{"compound": "TiO2(B)", "experiment": "TiO2 (P42/mnm): volume 10.41 Å³/atom (diffraction)", "method": "GGA-PBEsol", "V/N [Å^3/atom]": 11.8}
{"compound": "CdClI", "space_group": "P-1", "method": "PBEsol+D3", "V/N [Å^3/atom]": 27.7}